Calculated properties

(100) NaO2Cl surface [C2/c, monoclinic], 11.6 Å thin film
functional: HSE06 hybrid DFT
calculated band gap Eg: 4.6 eV

Ni2SnSb [P-6m2]
functional: DFT-LDA
calculated band gap Eg: 0.0 eV

IrGa4Al [I4/mcm, tetragonal]
functional: DFT (PBEsol)
calculated band gap Eg: 0.0 eV

TaRuSi [P21/m], (010) surface, 5.6 Å film
functional: HSE06 hybrid DFT
calculated band gap Eg: 0.0 eV
experimental value: bulk TaRuSi (oI36, Ima2): band gap 0 eV (a metal, no gap)

Sc2V3O8 [C2/m, monoclinic]
functional: r2SCAN meta-GGA
calculated band gap Eg: 0.0 eV

(11-20) SrTiSb2 surface [R-3m, rhombohedral], 4.1 Å thin film
functional: HSE06 hybrid DFT
calculated band gap Eg: 1.3 eV

Zr2FeSi2 [P4/mbm], (100) surface, 12.3 Å film
functional: r2SCAN meta-GGA
calculated band gap Eg: 0.0 eV

Ca2AgAuAs2 [P-6m2, hexagonal]
functional: HSE06 hybrid DFT
calculated band gap Eg: 0.0 eV

(10-10) zinc hexafluorostannate surface [R-3, rhombohedral], 7.6 Å thin film
functional: r2SCAN meta-GGA
calculated band gap Eg: 3.0 eV

Sc3Ru2Cu [P4/mmm], (110) surface, 6.8 Å film
functional: HSE06 hybrid DFT
calculated band gap Eg: 0.0 eV

CeTeCl, (001) film, about 8 Å thick, with S for the outermost Te
functional: HSE06 hybrid DFT
remark: doubtful
calculated band gap Eg: 2.4 eV

(111) Fe2Rh6B surface [Fm-3m, cubic], 17.9 Å thin film
functional: r2SCAN meta-GGA
calculated band gap Eg: 0.0 eV

Na3N [Pm-3m]
functional: HSE06 hybrid DFT
calculated band gap Eg: 0.0 eV

CsMgBi [P4/nmm], (100) surface, 7.5 Å film
functional: HSE12s
calculated band gap Eg: 0.9 eV

(100) vanadium dioxide surface [P-1, triclinic], 4.6 Å thin film
functional: HSEsol
calculated band gap Eg: 2.5 eV
experimental value: bulk VO2 (P-1): band gap 0.6 eV (infrared micro-reflectance and micro-ellipsometry)

Be2Hg8Se6Te3S [C2, monoclinic]
functional: HSE06 hybrid DFT
calculated band gap Eg: 0.2 eV

(100) Cs4RuO4 surface [I4/m, tetragonal], 12.8 Å thin film
functional: HISS
remark: not the ground state
calculated band gap Eg: 2.2 eV

(001) Ca8Mg2Rh surface [C2/m, monoclinic], 13.4 Å thin film
functional: DFT (PBEsol)
calculated band gap Eg: 0.0 eV

InAlBi2 [I-42d], (110) surface, 4.6 Å film
functional: rev-vdW-DF2
calculated band gap Eg: 0.8 eV

Np [Pnma], (001) surface, 5.9 Å film
functional: HSE06 hybrid DFT
calculated band gap Eg: 0.0 eV
experimental value: bulk Np (Pnma): band gap 0 eV (a metal, no gap)

Na3SmBr6 [R-3, rhombohedral]
functional: HSE06 hybrid DFT
remark: doubtful
calculated band gap Eg: 2.6 eV

CaPb2O5 [P-1, triclinic]
functional: r2SCAN meta-GGA
calculated band gap Eg: 0.8 eV

(110) SrMgLaIn surface [P4mm, tetragonal], 5.6 Å thin film
functional: r2SCAN meta-GGA
calculated band gap Eg: 0.0 eV

(0001) Pd3Cu surface [P63/mmc, hexagonal], 6.7 Å thin film
functional: HSE06 hybrid DFT
calculated band gap Eg: 0.0 eV

MnCoTe2 [P-4m2, tetragonal], two-dimensional structure, thickness 1 layer
functional: DFT-LDA
calculated band gap Eg: 0.0 eV

TlCO2H, slab model of the (001) surface, ~9 Å thick
functional: HSE06 hybrid DFT
calculated band gap Eg: 4.1 eV

(100) CuIn5 surface [I4/mcm, tetragonal], 10.4 Å thin film
functional: DFT (PBEsol)
calculated band gap Eg: 0.0 eV

(001) NbRh surface [P2/m, monoclinic], 11.3 Å thin film
functional: HSE03
calculated band gap Eg: 0.0 eV
experimental value: bulk NbRh (phase not stated): band gap 0 eV (a metal, no gap)

(101) Mg2La3In surface [P4/mmm, tetragonal], 14.8 Å thin film
functional: HSE06 hybrid DFT
calculated band gap Eg: 0.0 eV

barium chromate [I41/amd, tetragonal]
functional: HSE06 hybrid DFT
calculated band gap Eg: 4.0 eV
experimental value: BaCrO4 (Pnma): optical gap 2.63 eV (at an unstated temperature)

Cs3RbTe2Cl8Br4 [P-4m2]
functional: HSE06 hybrid DFT
calculated band gap Eg: 3.1 eV

V2NbGa2 [P4/mbm, tetragonal]
functional: HSE06 hybrid DFT
calculated band gap Eg: 0.0 eV